DFT results

Task: estimate the r2SCAN+rVV10 result for HgNbSe3 (No. 129).
Answer: density 7.23 g/cm³, energy above competing phases 277 meV/atom, cohesive energy 3.55 eV/atom and states at Fermi level 0.35 per eV per atom

Task: estimate the GGA-PBEsol result for Fe15Ni17 (No. 166).
Answer: density 8.83 g/cm³, energy above competing phases 82 meV/atom and states at Fermi level 1.07 per eV per atom

Task: estimate the r2SCAN meta-GGA result for the (01-12) surface of MgZr2CN2 (P-3m1).
Answer: surface energy 1.36 J/m2

Q: What does r2SCAN+U give for BaCoPtO4 (P21/m)?
A: The largest atomic moment is 2.60 μB, the magnetisation is 0.00 T and the lead of parallel spins over the best other order is -1 meV per magnetic atom.

Task: estimate the r2SCAN meta-GGA result for ZnAl2B2ON4 (C2/m).
Answer: net moment 0.00 μB/atom

Q: What does r2SCAN meta-GGA give for InVO4 (P21)?
A: The energy of formation is -2.12 eV/atom.

Task: estimate the r2SCAN+U result for ScMoO4 (No. 60).
Answer: largest atomic moment 0.55 μB, magnetisation 0.00 T and lead of parallel spins over the best other order -1 meV per magnetic atom

Q: What does r2SCAN meta-GGA give for V2CuSn (No. 12)?
A: The volume is 15.1 Å³/atom.

Task: estimate the the learned potential PET-MAD, at its own relaxed structure and not DFT's result for Mg3In2O6 (No. 36).
Answer: volume in a learned potential, at its own relaxed structure 10.64 Å³ per atom, formation energy in a learned potential, at its own relaxed structures -2.402 eV per atom and energy above rivals in a learned potential, at its own relaxed structures 70 meV per atom

Task: estimate the r2SCAN+rVV10 result for PbPtSe (No. 198).
Answer: density 12.19 g/cm³, cohesive energy 4.43 eV/atom and states at Fermi level 0.055 per eV per atom

Q: What does r2SCAN meta-GGA give for ScIn3O6 (No. 2)?
A: The density is 6.29 g/cm³, the energy above competing phases is 12 meV/atom and the cohesive energy is 5.17 eV/atom.

Task: estimate the r2SCAN meta-GGA result for Ba2Mn3CuAs3Te (No. 129).
Answer: net moment 0.00 μB/atom

Task: estimate the r2SCAN linear response result for LaNbS3 (No. 62).
Answer: Curie-Weiss temperature by linear response -116 K

Q: What does r2SCAN with spin-orbit coupling, self-consistent give for CrPoI (No. 11)?
A: The self-consistent anisotropy constant K in r2SCAN is 5.55 MJ/m³ and the self-consistent anisotropy energy per magnetic atom in r2SCAN is 3.194 meV.

Task: estimate the HSE06 hybrid DFT result for HgGeTe (No. 156).
Answer: calculated band gap 0.00 eV

Q: What does r2SCAN meta-GGA give for Mo4C (No. 14)?
A: The energy of formation is -0.03 eV/atom.

Q: What does r2SCAN meta-GGA give for NiMnTi2N4 (No. 11)?
A: The net moment is 0.00 μB/atom.

Experiment gives InSb (zincblende, F-43m) a band gap of 0.18 eV (298 K).
Task: estimate the r2SCAN+rVV10 result for InSb (No. 136) (nonmagnetic calculation).
Answer: calculated least direct gap 0.18 eV

Q: What does r2SCAN+rVV10 give for Bi2NiS5 (No. 2) (remark: without spin-orbit coupling)?
A: The calculated band gap is 0.14 eV.

Q: What does r2SCAN+rVV10 give for ZnPt3S4 (No. 218)?
A: The density is 9.57 g/cm³ and the cohesive energy is 4.65 eV/atom.

Q: What does r2SCAN with spin-orbit coupling, self-consistent give for CmSBr (No. 59)?
A: The self-consistent anisotropy constant K in r2SCAN is 0.79 MJ/m³ and the self-consistent anisotropy energy per magnetic atom in r2SCAN is 0.444 meV.

Task: estimate the r2SCAN+U result for TiTa2O6 (No. 12).
Answer: gain of a spin spiral over the lowest collinear order 0.0 meV per magnetic atom, share of a twist's cost that competing couplings take away 20 %, angle from collinear of the spiral's nearest spins that turn 0.00 ° and twist of the spin spiral 0 ° per nm

Q: What does r2SCAN meta-GGA give for K3Ni3GeTa3O17 (No. 156)?
A: The shear modulus is 116 GPa and the Young's modulus is 292 GPa.

Task: estimate the r2SCAN+rVV10 result for ZrNbMoS5 (No. 1).
Answer: energy of formation -1.38 eV/atom

Task: estimate the GGA-PBEsol result for MgZnAlNbO6 (R3).
Answer: shear modulus 97 GPa and Young's modulus 250 GPa

As measured, LiGaO2 (Pna21) has a volume of 10.75 Å³/atom (diffraction).
Task: estimate the r2SCAN+U result for LiGaO2 (No. 36) (nonmagnetic calculation).
Answer: volume 9.0 Å³/atom

Q: What does r2SCAN meta-GGA give for Ni2Co2SeS7 (P1)?
A: The largest atomic moment is 1.25 μB and the lead of parallel spins over the best other order is -28 meV per magnetic atom.

Task: estimate the r2SCAN+rVV10 result for ScAlNb2Te6 (No. 156).
Answer: density 6.04 g/cm³, energy above competing phases 60 meV/atom, cohesive energy 4.38 eV/atom and states at Fermi level 0.11 per eV per atom

Task: estimate the r2SCAN+rVV10 result for ScPtGe2As5 (P-1).
Answer: density 6.51 g/cm³, energy above competing phases 76 meV/atom, cohesive energy 4.26 eV/atom and states at Fermi level 0.05 per eV per atom

Q: What does r2SCAN meta-GGA give for Hf4ZrC5 (I4/m)?
A: The bulk modulus is 243 GPa.

Q: What does r2SCAN meta-GGA give for Cu5NiAl6Se12 (Pmm2)?
A: The volume is 21.5 Å³/atom.

When MnFe2O4 (spinel, Fd-3m) is measured, the bulk modulus is 185 GPa.
Q: What does r2SCAN+U give for MnFe2O4 (Pc)?
A: The bulk modulus is 75 GPa.